Calculated properties

1. ZnSO4 (Pnma), +1.6% uniaxial strain along [010]: PET-OMAD-S+D3(BJ) (machine-learned potential) average volume per atom 11.3 Å3/atom [lab value: unstrained ZnSO4 (Pnma): volume 11.55 Å³/atom (diffraction)]
2. tetragonal In5P4Sb (I-4m2, no. 119), uniaxially strained by +1% along [100]: GFN1-xTB (tight binding) average volume per atom 28.0 Å3/atom
3. Ti4CN3 (P4/mmm), +1% uniaxial strain along [001]: PET-OMAD-S (machine-learned potential) average volume per atom 9.5 Å3/atom
4. CuGaS2 (P63/mmc): SevenNet-l3i5 (machine-learned potential) average volume per atom 19.9 Å3/atom [lab value: CuGaS2 (I-42d): volume 18.72 Å³/atom (diffraction)]
5. trigonal AlGa5N6 (P3m1, no. 156), -2.4% (10-10) biaxial strain: SevenNet-0 (machine-learned potential) average volume per atom 11.2 Å3/atom
6. tetragonal CdHgSe2 (P-4m2, no. 115), pressure: 4 GPa: SevenNet-0 (machine-learned potential) average volume per atom 28.2 Å3/atom
7. Rb2PtS2 (Immm), -1.2% uniaxial strain along [100]: CHGNet 0.3.0 (machine-learned potential) average volume per atom 27.5 Å3/atom [lab value: unstrained Rb2PtS2 (Immm): volume 26.33 Å³/atom (diffraction)]
8. trigonal AlAsInP (P3m1, no. 156): LDA average volume per atom 23.6 Å3/atom
9. B1 vanadium carbide, pressure: 12 GPa: LDA average volume per atom 8.3 Å3/atom [lab value: VC (Fm-3m) at ambient pressure: volume 9.14 Å³/atom (diffraction)]
10. rhombohedral CdHgSSe (R3m, no. 160): PBE average volume per atom 28.3 Å3/atom
11. glaserite-type K3NaSe2O8 (P-3m1), -1.5% uniaxial strain along [1-100]: MACE-MPA-0 (machine-learned potential) average volume per atom 16.8 Å3/atom [lab value: unstrained K3NaSe2O8 (P-3m1): volume 16.29 Å³/atom (diffraction)]
12. orthorhombic CaO6PbSn2 (Amm2, no. 38): PBE average volume per atom 13.7 Å3/atom
13. rhombohedral AlN2Sc (R-3m, no. 166): SevenNet-0+D3(BJ) (machine-learned potential) average volume per atom 9.8 Å3/atom
14. Si2GeSn (Cm), -1.2% uniaxial strain along [100]: GFN1-xTB (tight binding) average volume per atom 24.6 Å3/atom
15. zeta-phase C3Ta4: PBE+D3(BJ) average volume per atom 12.2 Å3/atom
16. Ni2CuSn (F-43m): r2SCAN average volume per atom 13.1 Å3/atom [lab value: Ni2CuSn (Fm-3m): volume 13.05 Å³/atom (diffraction)]